Calculated properties

At the RPBE level, Bi6Cu3S10I (space group Pnma) shows an atomic volume of 26.1 Å^3/atom. As measured, it has a volume of 23.98 Å³/atom (296 K, diffraction). According to r²SCAN+D4, double perovskite La2MgTiO6 has an atomic volume of 12.1 Å^3/atom. As measured, it has a volume of 12.10 Å³/atom (diffraction). According to BLYP, HoPO4 (space group I41/amd) has an atomic volume of 12.4 Å^3/atom. As measured, HoPO4 (I41/amd) has a volume of 11.86 Å³/atom (diffraction). At the vdW-DF3-opt2 level, HoPt3 (space group Pm-3m) shows an atomic volume of 16.9 Å^3/atom. Experimentally, it has a volume of 16.78 Å³/atom (diffraction). According to AM05, Rh2S3 (space group Pbcn) has an atomic volume of 15.2 Å^3/atom. Experimentally, Rh2S3 (Pbcn) has a volume of 15.54 Å³/atom (diffraction). At the MS2 level, Heusler Ni2TiGa shows an atomic volume of 12.3 Å^3/atom. When Ni2TiGa (Fm-3m) is measured, the volume is 12.71 Å³/atom (diffraction). At the optB88-vdW level, LuNi2B2C (space group I4/mmm) shows an atomic volume of 10.6 Å^3/atom. According to revPBE, Sr3Ga3TaSi2O14 (space group P321) has an atomic volume of 14.0 Å^3/atom. Measurements on it find a volume of 13.15 Å³/atom (diffraction). At the vdW-DF2 level, monoclinic Ga2S3 (space group Cc) shows an atomic volume of 24.0 Å^3/atom. In the lab, it shows a volume of 21.34 Å³/atom (294 K, diffraction). At the vdW-DF-cx level, PbBiO2Cl (space group Cmcm) shows an atomic volume of 19.3 Å^3/atom. Experimentally, it has a volume of 19.49 Å³/atom (diffraction). According to HSEsol, K3Ta2AsSe11 (space group Cc) has an atomic volume of 27.6 Å^3/atom. In experiments on it, the volume is 27.78 Å³/atom (diffraction). At the BEEF-vdW level, K2Si4O9 (space group P6_3/m) shows an atomic volume of 12.5 Å^3/atom. Experimentally, it has a volume of 12.00 Å³/atom (diffraction). At the r²SCANh level, CoSn-type RhPb shows an atomic volume of 20.7 Å^3/atom. When it is measured, the volume is 20.61 Å³/atom (diffraction). According to BLYP, sylvite (KCl) has an atomic volume of 33.8 Å^3/atom. In the lab, it shows a volume of 31.08 Å³/atom (298 K, diffraction). At the BEEF-vdW level, BaAl4Se7 (space group Pc) shows an atomic volume of 27.7 Å^3/atom. Experimentally, BaAl4Se7 (Pc) has a volume of 25.32 Å³/atom (93 K, diffraction). At the BEEF-vdW level, CsSmCdSe3 (space group Cmcm) shows an atomic volume of 34.4 Å^3/atom. As measured, it has a volume of 31.66 Å³/atom (153 K, diffraction). According to r²SCAN+D3, HgF (space group I4/mmm) has an atomic volume of 18.1 Å^3/atom. In the lab, it shows a volume of 18.25 Å³/atom (diffraction). According to optB86b-vdW, Ruddlesden–Popper Sr3Ti2O7 (space group I4/mmm) has an atomic volume of 12.9 Å^3/atom. Measurements on Sr3Ti2O7 (I4/mmm) find a volume of 12.92 Å³/atom (diffraction). According to revTPSS, 1T-FeI2 has an atomic volume of 39.6 Å^3/atom. According to DFT (LDA), orthorhombic LuFeO3 (space group Pnma) has an atomic volume of 9.5 Å^3/atom. In the lab, LuFeO3 (Pnma) shows a volume of 10.94 Å³/atom (diffraction). According to PET-OMat (a learned potential that was trained on PBE), at its own relaxed structure and not DFT's, C14 YOs2 has an atomic volume of 18.2 Å^3/atom. At the MACE-MPA-0 (a learned potential that was trained on PBE), at its own relaxed structure and not DFT's level, InCl3 (space group C2/m) shows an atomic volume of 32.2 Å^3/atom. At the optB86b-vdW level, C49 ZrSi2 shows an atomic volume of 16.7 Å^3/atom. In experiments on it, the volume is 16.71 Å³/atom (diffraction). At the r²SCAN+D4 level, SmNbO4 (space group C2/c) shows an atomic volume of 12.8 Å^3/atom. According to PBE0, CsGeI3 (space group R3m) has an atomic volume of 45.2 Å^3/atom. As measured, it has a volume of 42.79 Å³/atom (293 K, diffraction). At the optB86b-vdW level, CoF2 (space group P42/mnm) shows an atomic volume of 11.7 Å^3/atom. As measured, it has a volume of 11.68 Å³/atom (293 K, diffraction). At the optB88-vdW level, LiSrAlF6 (space group P-31c) shows an atomic volume of 12.8 Å^3/atom. According to optB88-vdW, cubic pyrochlore AgSbO3 has an atomic volume of 14.0 Å^3/atom. As measured, it has a volume of 13.44 Å³/atom (298 K, diffraction). At the DFT-PBE level, B1 LaSe shows an atomic volume of 28.4 Å^3/atom. In the lab, LaSe (Fm-3m) shows a volume of 27.65 Å³/atom (diffraction). According to r²SCAN+rVV10, C15 LaPt2 (space group Fd-3m) has an atomic volume of 19.7 Å^3/atom. When it is measured, the volume is 19.63 Å³/atom (diffraction). According to r²SCANh, tugarinovite (MoO2) has an atomic volume of 10.9 Å^3/atom. In the lab, it shows a volume of 10.83 Å³/atom (diffraction). At the r²SCAN+D3 level, full-Heusler Ru2VSi shows an atomic volume of 12.6 Å^3/atom.